Simulation summary

With PBEsol, we obtain for a (100) film of Ni5Pt4 (t_film ≈ 8 Å, surface ∥ parent {110}_cubic, outermost Ni → Fe) a magnetic moment per atom of 1.05 Bohr magnetons per atom.
Calculations on a neutral F vacancy in Na3PoF in Pm-3m (40-atom cell, from the pure elements) with PBEsol yield an E_f of 5.80 eV.
With HSE06+D3(BJ), we obtain for a sheet of Ga2SeS in P2/m (thickness 1 layer) a computed direct gap Eg,dir of 3.131 eV.
With DD-RSH-CAM, we obtain for P on the N site (6-fold site) in Zn3YN3 in P63/mmc (substitution level 1/18) a computed maximum gap around the Fermi energy of 1.966 eV and a computed highest occupied to lowest unoccupied eigenvalue gap of 1.966 eV.
With PBEsol, we obtain for Al on the Zn site in Ga3ZnRh4La2 in P-4m2 (substitution level 1/4) a ΔE_sub of -0.79 eV.
With HSE06, we obtain for Au substituting for Pt (site 1 of 3) in Pt3Si in C2/m (1 in 24) an electronic DOS in a window of about ±0.4 eV centered on the Fermi energy of 0.205 states/eV per atom.
Calculations on FeB (iron monoboride) in P-6m2 with SCAN+rVV10 yield an electronic DOS in a window of about ±0.4 eV centered on the Fermi energy of 0.405 states/eV per atom.
Calculations on SiS2 in P42/nmc with r²SCAN+D3(BJ) yield a mean atomic volume of 20.7 Å³/atom. Experiment gives SiS2 (I-42d) a volume of 21.34 Å³/atom (diffraction).
Calculations on PtFe3N in Pm-3m with r²SCAN yield a mean atomic volume of 11.4 Å³/atom.
Calculations on the (11-20) surface plane of CuAgBa2 in R3m (9.2 Å thick) with AM05 yield an electron work function of 1.65 eV.
Calculations on a neutral Y-site vacancy in CuIr4Y2P3 in P-4m2 (40-atom supercell, elemental reference states) with r²SCAN-L (remark: doubtful: it includes the strain energy of another functional's geometry) yield an E_f of 3.87 eV.
With EV93, we obtain for the (001) surface plane of ZnRbI3 in C2/m (11.7 Å thick) a CBM depth below vacuum of 2.00 eV.
With HSE12s, we obtain for RhCr3S6 in R-3 a largest on-site spin moment of 2.999 μB.
Calculations on a neutral N interstitial in Ca2HfTaN4 in P2/m (32-atom cell) with BEEF-vdW yield an electronic DOS in a window of about ±0.4 eV centered on the Fermi energy of 0.200 states/eV per atom.
With PBEsol, we obtain for Hg2Zn3Se5 in Imm2 a mean atomic volume of 24.7 Å³/atom.
Calculations on a neutral O vacancy (site 2 of 3) in CaMg3O4 in Pmmm (32-atom cell) with HSE06 yield a computed maximum gap around the Fermi energy of 3.558 eV and a computed highest occupied to lowest unoccupied eigenvalue gap of 3.558 eV.
Calculations on the (110) surface plane of Al2Se3 (aluminium selenide) in Imm2 (10.9 Å thick) with r²SCAN yield a computed direct gap Eg,dir of 2.557 eV. Experiment gives bulk Al2Se3 (wurtzite, P63mc) a band gap of 3.1 eV (298 K).
Calculations on Ti4GeC2S in Amm2 with SevenNet-l3i5 (machine-learned potential) yield a mean atomic volume of 12.9 Å³/atom.
With r²SCAN+rVV10, we obtain for a neutral Cl vacancy in a sheet of CuC4N2H4Cl2 (26-atom cell) (remark: doubtful) a VBM depth below vacuum of 3.90 eV.
With HSE06, we obtain for Mn substituting for V in scheelite-type ScVO4 in I41/a (1 in 4) a computed maximum gap around the Fermi energy of 3.180 eV, a computed highest occupied to lowest unoccupied eigenvalue gap of 3.180 eV, a total spin magnetic moment of the cell of 2 μB and a largest on-site spin moment of 1.691 μB. Measurements on undoped ScVO4 (I41/amd) find an optical gap of 3.49 eV (77 K, lowest band of the luminescence excitation spectrum).
Calculations on Mg2SrF6 in P-31m with HSE06 yield a computed E_gap of 9.34 eV.
With r²SCAN+rVV10, we obtain for neutral interstitial Ni in Ga7Ni3 in Im-3m (cell size N_atoms = 40) an electronic DOS in a window of about ±0.4 eV centered on the Fermi energy of 0.271 states/eV per atom.
With PBEsol, we obtain for the (010) surface plane of HfTlS2F in P21/m (5.5 Å thick) a VBM depth below vacuum of 5.43 eV.
Calculations on the (010) surface plane of AgCaSb in Pnma (6.8 Å thick) with HSE06 yield a CBM depth below vacuum of 3.54 eV.